Calculated properties

DFT-HSE06 run on tetragonal CuAsO₄ (I4̄, tetragonal) finished: calculated widest DOS gap near the Fermi level EF = 3.025 eV, calculated energy gap between occupied and unoccupied states = 2.434 eV
SCAN+rVV10 run on monoclinic Pd₃Te₂Se₂ (Cm, monoclinic) finished: calculated band-gap energy = 0.0 eV
DFT-r2SCAN run on orthorhombic TiPtSi₂ (Pmn2₁, orthorhombic) finished: a-axis lattice constant = 3.992 Å, lattice parameter b = 5.655 Å, length of lattice vector c = 5.089 Å
rVV10 run on SnCl2 (C2/m), sheet, 2 layers finished: cleavage energy Ecl = 0.4 J m-2
DFT-HSE06 run on orthorhombic Sr₂CdAs₂ (Cmc2₁, orthorhombic) finished: calculated minimum direct band gap = 1.190 eV
r²SCAN+D3(BJ) run on (100)-oriented tetragonal CaY₂As₂ surface (P4/mbm, tetragonal), film thickness 3.9 Å finished: near-Fermi-level density of states (DOS, window half-width ≈ 0.2 eV) = 1.258 states/eV per atom
HISS run on TiPdAl (P63/mmc), neutral Ti-on-Pd antisite, 36-atom cell finished: near-Fermi-level density of states (DOS, window half-width ≈ 0.4 eV) = 0.454 states/eV per atom
DFT-PBEsol run on (101̄0)-oriented hexagonal Zr₆GaBi₂ surface (P6̄2m, hexagonal), film thickness 6.6 Å finished: near-Fermi-level density of states (DOS, window half-width ≈ 0.2 eV) = 1.359 states/eV per atom
DFT-r2SCAN run on gadolinium vanadate, slab model of the (100) surface, approximately 7 Å thick, with Se on the outermost O sites finished: electron affinity = 4.7 eV
DFT-r2SCAN run on Pb3TeO4I2 (Amm2) finished: atomic volume = 23 Å^3/atom
DFT-r2SCAN run on (112̄0)-oriented ζ-Ti₄N₃ surface, film thickness 4.5 Å finished: work function Φ = 3.1 eV
vdW-DF3-opt2 run on monoclinic ordered GeS₀.₁₂₅Se₀.₈₇₅ (Pm, monoclinic), As_Se (site 3 of 5), substituted fraction x = 1/14 finished: energy of substitution = 1.3 eV
DFT-HSE06 run on tetragonal Cd₂HgSTe₂ (I4̄m2, tetragonal), Te_Cd⁰, 30-site supercell finished: calculated widest DOS gap near the Fermi level EF = 0.237 eV, calculated energy gap between occupied and unoccupied states = 0.000 eV
DFT-PBEsol run on tetragonal Y₂PdGa (P4/mmm, tetragonal) finished: B0 = 84 GPa
SCAN+rVV10 run on monoclinic PdFe₄Pt₂ (Cm, monoclinic) finished: near-Fermi-level density of states (DOS, window half-width ≈ 0.4 eV) = 0.659 states/eV per atom, spin polarization P close to the Fermi level = -57.17 %, highest spin moment of any atom = 3.128 μ_B
HSE12 run on CaPb2Te3 (Immm), (010) surface, 12.8 Å film finished: electron affinity = 2.9 eV
DFT-r2SCAN run on (010)-oriented monoclinic Ge₃Se₄ surface (C2/m, monoclinic), film thickness 7.4 Å finished: surface energy = 0.2 J m-2
r²SCAN+SOC run on RuSi4P4 (P1), Te substituting for P (site 4 of 4), 1 in 24 (remark: doubtful: it includes the strain energy of another functional's geometry) finished: energy of substitution = 2.8 eV
DFT-PBEsol run on NdSF (P4/nmm) finished: atomic volume = 17 Å^3/atom [measured: volume = 17.76 Å³/atom (diffraction)]
PBEsol+SOC run on trigonal Li₂CrO₂F (P3̄m1, trigonal), Oᵢ⁰, 24-site supercell (remark: not the ground state) finished: M_tot per cell = 12 μ_B, highest spin moment of any atom = 2.804 μ_B, maximum absolute local orbital moment = 0.029 μ_B
DFT-PBEsol run on hexagonal TaMo₂C (P6₃/mmc, hexagonal) finished: atomic volume = 14 Å^3/atom
mBEEF run on monoclinic Li₃LuBr₆ (C2, monoclinic), V_Br⁰ (site 2 of 3), 30 atoms per supercell, pure elements as reference (remark: doubtful: it includes the strain energy of another functional's geometry) finished: formation energy E_f = 4.2 eV
PBEsol+DMFT run on Fe2Ni7 (P-31m), Co substituting for Ni (next to 6 Fe and 6 Ni), 1 in 21 finished: maximum PM-phase persistent d-shell moment = 2.232 μ_B, maximum instantaneous local moment of a d shell = 2.582 μ_B
DFT-HSE06 run on Nb3Ir4Zn (P4/mmm), (110) surface, 6.1 Å film finished: near-Fermi-level density of states (DOS, window half-width ≈ 0.2 eV) = 0.716 states/eV per atom
DFT-PBEsol run on Ir4Co, (0001) film, about 11 Å thick ({111} on the underlying cubic axes) finished: work function Φ = 5.6 eV
r²SCAN+SOC run on Pd2AuSn4 (R-3m), (10-11) surface, 3.7 Å film (remark: doubtful: it includes the strain energy of another functional's geometry) finished: surface energy = 0.7 J m-2
GAM run on β-Nb2C (P-31m) finished: near-Fermi-level density of states (DOS, window half-width ≈ 0.2 eV) = 0.449 states/eV per atom
DFT-r2SCAN run on (010)-oriented monoclinic MnAlB surface (C2/m, monoclinic), film thickness 4.4 Å finished: work function Φ = 4.6 eV
DFT-PBEsol run on Mg2CdZnTe4 (R3m), (11-20) surface, 11.2 Å film finished: surface energy = 0.3 J m-2
DFT-PBEsol run on NbMnCoGa (F-43m), neutral Ga vacancy, 32-atom cell finished: mean outward relaxation of the nearest neighbours around the defect = -0.032 Å, largest host-atom relaxation distance = 0.048 Å
DFT-PBEsol run on rhombohedral InGa₄As₂Sb₃ (R3m, rhombohedral), Se_Sb (site 3 of 3), substituted fraction x = 1/9 (remark: doubtful: it relaxed to a cell whose proportions differ from the given one's by over 8%) finished: energy of substitution = -0.1 eV
DFT-HSE06 run on (101̄0)-oriented rhombohedral MgVN₂ surface (R3̄m, rhombohedral), film thickness 4.2 Å finished: net magnetic moment μ = 0.1 μB/atom